Computed values

Crystal  Symmetry  System  Theory  Remark  Result  experimental value
PbCdTe2  Cm  -  GGA-PBE  -  hole mass (harmonic mean over directions) 0.496 m_e  -
Zn3S2Se  P3m1  at 1.5 GPa  GGA-PBE  -  hole mass (harmonic mean over directions) 0.334 m_e  -
cubic potassium tetrahydridoborate  F-43m  -1% uniaxial strain along [110]  r²SCAN  -  hole mass (harmonic mean over directions) 1.562 m_e; energy relative to the unstrained cell 0.128 meV/atom; uniaxial stress, positive in tension -0.239 GPa  -
Sn2Ge2SSe3  Pm  -  optB88-vdW  -  hole mass (harmonic mean over directions) 0.444 m_e  -
ScPb2SbO6  P4/mmm  -3% uniaxial strain along [110], other dimensions held  optB88-vdW  -  hole mass (harmonic mean over directions) 0.520 m_e  -
Na3PAs2I2  Fmm2  -  GGA-PBEsol  doubtful  hole mass (harmonic mean over directions) 0.830 m_e  -
SnSi5C6  Cm  -3% biaxial strain in the (001) plane  GFN1-xTB (tight binding)  -  hole mass (harmonic mean over directions) 0.792 m_e; energy relative to the unstrained cell 31.53 meV/atom; mean in-plane stress, positive in tension -15.24 GPa  -
NbOBrI  -  isolated sheet  GGA-PBE  -  hole mass (harmonic mean over directions) 3.853 m_e  -
ReAg2Cl6  R-3  -  GGA-PBEsol  not the ground state  hole mass (harmonic mean over directions) 1.561 m_e; largest spin moment on one atom 2.397 μB  -
lithium bismuth bromide (LiBiBr4)  -  isolated sheet, -0.5% biaxial strain in its plane  GGA-PBEsol  doubtful  hole mass (harmonic mean over directions) 1.085 m_e  -
cubic lead titanium oxide  Pm-3m  at 12 GPa  WC  -  hole mass (harmonic mean over directions) 0.386 m_e  -
scandium orthoaluminate (ScAlO3)  R32  -  GGA-PBE  doubtful  hole mass (harmonic mean over directions) 1.786 m_e  -
indium monoiodide (InI)  -  isolated sheet, +1.6% biaxial strain in its plane  GGA-PBEsol  -  hole mass (harmonic mean over directions) 0.247 m_e; energy relative to the unstrained cell 1.808 meV/atom; mean in-plane stress, positive in tension 0.431 N/m  -
3R-WS2  R3m  -3.6% biaxial strain in the (0001) plane, other dimensions held  MS2  -  hole mass (harmonic mean over directions) 0.740 m_e  WS2 (single-layer 2H, P63/mmc): hole mass = 0.45 m_e (monolayer, doped, 85 K, ARPES)
Zn3SeTe2  Cmc21  -  vdW-DF-cx  -  hole mass (harmonic mean over directions) 0.202 m_e  -
Li6NbAsO8  P2  +1% uniaxial strain along [010]  RPBE  doubtful  hole mass (harmonic mean over directions) 1.931 m_e  -
scandium copper indium oxide (ScCu2InO4)  C2/m  -1% biaxial strain in the (001) plane  GGA-PBE  doubtful  hole mass (harmonic mean over directions) 3.590 m_e  -
ordered AlTe0.5Se0.5  P-6m2  +3% shear strain between [11-20] and [0001]  PBE+D3(BJ)  -  hole mass (harmonic mean over directions) 0.325 m_e; energy relative to the unstrained cell 0.683 meV/atom; shear stress 0.265 GPa  -
ZrGeSi2O8  Imm2  -  GGA-PBEsol  -  hole mass (harmonic mean over directions) 1.575 m_e  -
tin tungsten oxide (SnWO5)  Pmn21  +1.5% uniaxial strain along [100]  GGA-PBE  -  hole mass (harmonic mean over directions) 2.513 m_e; energy relative to the unstrained cell 2.104 meV/atom; uniaxial stress, positive in tension 3.200 GPa  -
ordered Sn0.25Si0.75O2  C2  -  GGA-PBE  -  hole mass (harmonic mean over directions) 3.497 m_e  -
calcium zirconium tin oxide (Ca2ZrSnO6)  Amm2  -  RPBE  doubtful  hole mass (harmonic mean over directions) 1.642 m_e  -
cesium scandium double molybdate (CsScMo2O8)  P-3m1  -1% uniaxial strain along [1-100]  r²SCAN  doubtful  hole mass (harmonic mean over directions) 3.461 m_e  -
LiInHf2O6  R3  -  GGA-PBEsol  -  hole mass (harmonic mean over directions) 1.732 m_e  -